DFT results

Cs2Co2O5 (space group No. 166) by DFT-HSE06 -> net spin moment 0.00 μB per atom
Na2Mn2SbAs (space group No. 99) by DFT-r2SCAN -> mass density 4.32 g/cc, energy relative to competing phases 14 meV/atom, cohesive energy 2.92 eV/atom
KAg3Se2 (space group No. 164) by DFT-HSE06 -> net spin moment 0.00 μB per atom
BaSr3SiI4 (space group No. 12) by HSE06 under pressure (with r2SCAN+rVV10's cells and pressures) -> dE_g/d ln V of the lowest direct gap (HSE06) 3.04 eV
ScCuGe (space group P63mc) by DFT-PBE -> formation energy from the elements -0.66 eV/atom
barium vanadium sulfide (space group No. 9) by DFT-r2SCAN -> volume 23.7 Å^3/atom [experiment: BaVS3 (P63/mmc): volume = 22.06 Å³/atom (diffraction)]
(H3O)F (space group No. 62) by AFQMC on cohesion (with the RPA's size correction) -> AFQMC cohesive energy 3.47 eV/atom, correlation share of E_coh 35 %
LuMgAl (space group Imma) by DFT-r2SCAN -> formation energy from the elements -0.26 eV/atom
cesium thiocyanate (space group No. 8) by DFT-r2SCAN -> net spin moment 0.00 μB per atom
Ta3BN (space group No. 62) by DFT-PBEsol -> αK_T (PBEsol, 300 K) 4.55 MPa/K
(PBrCl2)(POBr3) (space group No. 2) by r2SCAN+D4 -> volume 29.6 Å^3/atom
In4Sn3O12 (space group No. 2) by DFT-r2SCAN -> mass density 7.22 g/cc, energy relative to competing phases 34 meV/atom, cohesive energy 4.64 eV/atom [experiment: In4Sn3O12 (rhombohedral, fluorite-related, R-3): density = 7.3 g/cm³ (theoretical (X-ray) density)]
PICl6 (space group No. 1) by PBE+D3 -> calculated lowest direct bandgap 1.82 eV
Na4WO5 (space group No. 87), no spin by DFT-r2SCAN -> formation energy from the elements -2.08 eV/atom
manganese metasilicate perovskite by r2SCAN+U -> net spin moment 0.00 μB per atom
Be5Se3S2 (space group Cmc21) by DFT-HSE06 -> volume 15.9 Å^3/atom
RuBeP (space group No. 129) by DFT-r2SCAN -> formation energy from the elements -0.24 eV/atom
Rh2HfS6 (space group No. 162) by r2SCAN+D4 -> formation energy from the elements -0.82 eV/atom
La4N3F3 (space group Pmma) by DFT-r2SCAN -> formation energy from the elements -2.64 eV/atom
GdSc2B6 (space group P6/mmm) by DFT-r2SCAN -> net spin moment 0.83 μB per atom
HgPdO3 (space group No. 65) by DFT-r2SCAN -> O p contribution to the DOS at the Fermi level 58 %
milotaite (PdSbSe) by DFT-r2SCAN -> volume 21.7 Å^3/atom [experiment: volume = 21.08 Å³/atom (diffraction)]
CuNbS2 (space group P63/mmc), no spin by DFT-PBE -> volume 18.1 Å^3/atom
neodymium oxyhydride (space group No. 62) by DFT-r2SCAN -> formation energy from the elements -2.37 eV/atom
lutetium fluoride (space group No. 221) by DFT-r2SCAN -> formation energy from the elements -4.31 eV/atom [experiment: LuF3 (orthorhombic, Pnma): formation enthalpy = -1680 kJ/mol (298 K)]
TaVCN (space group No. 160) by DFT-r2SCAN -> net spin moment 0.00 μB per atom
Li3CuO2 (space group No. 72) by HSE06 with spin-orbit coupling -> Eg (HSE06+SOC) 3.11 eV, VB-edge spin splitting Δv from HSE06 0.000 meV, Rashba parameter at the valence band maximum (HSE06) 0.00 eV Å, spin splitting at the bottom of the conduction band with the HSE06 hybrid functional 0.000 meV, Rashba parameter at the conduction band minimum (HSE06) 0.00 eV Å, HSE06 VBM valley splitting 0.000 meV
KClO4 (space group Cmcm) by DFT-r2SCAN -> mass density 2.22 g/cc, cohesive energy 2.97 eV/atom [experiment: KClO4 (Pnma): density = 2520 kg/m³ (298 K)]
Li2Nb3B4O3 (space group P-3m1) by DFT-PBE -> formation energy from the elements -1.39 eV/atom
SiICl2 (space group No. 12) by r2SCAN+D4 -> formation energy from the elements -1.03 eV/atom
YbPO4 (space group I41/a) by the free ion's multiplets -> effective paramagnetic moment μ_eff of the isolated f-electron ion at room temperature 4.5 μ_B
P8Cl (space group No. 12) by r2SCAN+rVV10 -> modulus of rigidity (G) 18 GPa, modulus of elasticity in tension 44 GPa